DFT results

RbTlTeSe4 (Cm) was studied in DD-r2SCANH, where its calculated band gap equals 1.54 eV. LaBiAl2O6 (Imm2, #44) was studied in RS-DDH+SOC (remark: doubtful: the result may owe much to the strain of another method's geometry), where its calculated band gap equals 4.57 eV. Within MACE-MPA-0 (machine-learned potential), half-Heusler ZrIrAs is found to have a volume of 19.3 Å³ per atom. Ga3NPAs (P3m1) was studied in PET-OMat-S (machine-learned potential), where its formation energy equals -0.17 eV per atom. Ta2MoN3 (R32, #155) was studied in HSE12s, where its bulk modulus equals 388 GPa. Rb2Mg2PBi (P4mm, #99) was studied in DFT (PBEsol), where its elastic Debye temperature equals 203.2 K. Within DFT (r2SCAN), V3PtS3Se5 (P3m1, #156) (constrained to the Sn3PtS3Se5 lattice) is found to have a net magnetic moment of 0.30 μB per atom. Within PET-MAD-S 1.6 (machine-learned potential), MgZn2Se3 (P63mc, #186) is found to have a shear modulus (Hill average) of 23.70 GPa, a Young's modulus (Hill average) of 62.20 GPa, an elastic constant C11 of 89.17 GPa, an elastic constant C12 of 40.46 GPa, an elastic constant C13 of 33.12 GPa and an elastic constant C33 of 105.5 GPa. Within DFT (PBEsol), AuSn2 (Pnnm, #58) is found to have a density of states within about 0.2 eV of the Fermi level of 0.335 states/eV per atom. GaAlNAs (R3m, #160) was studied in DFT (PBEsol), where its formation energy equals -0.30 eV per atom. Mg4RhNi (P4/mmm, #123) was studied in DFT (r2SCAN), where its Drude plasma energy (mean over directions) equals 5.251 eV, its Drude plasma energy (in the basal plane) equals 4.943 eV, its Drude plasma energy (along c) equals 5.818 eV, its resistivity times mean free path, ρλ (mean over directions) equals 12.72 10⁻¹⁶ Ω m², its resistivity times mean free path, ρλ (in the basal plane) equals 12.87 10⁻¹⁶ Ω m² and its resistivity times mean free path, ρλ (along c) equals 12.44 10⁻¹⁶ Ω m². Within rVV10, La4Pd2Zn2BC (I4/mmm, #139) (ε_[100] = +2.4%, uniaxial) is found to have a density of states within about 0.2 eV of the Fermi level of 0.671 states/eV per atom. NbHfB2 (Amm2, #38) was studied in vdW-DF3-opt1, where its formation energy equals -0.79 eV per atom. KInSi (P-6m2) (on the lattice of KGaSi) was studied in DFT-LDA, where its density of states within about 0.2 eV of the Fermi level equals 0.208 states/eV per atom and its mean Fermi velocity equals 3.717 10⁵ m/s. When Mg3As2 (Pn-3m) is measured, the volume is 22.70 Å³/atom (diffraction). beta-Mg3As2 (P-3m1) was studied in WC, where its volume equals 21.5 Å³ per atom. MgBeGe2P4 (I-4) was studied in MS1, where its hole mass (harmonic mean over directions) equals 0.351 m_e.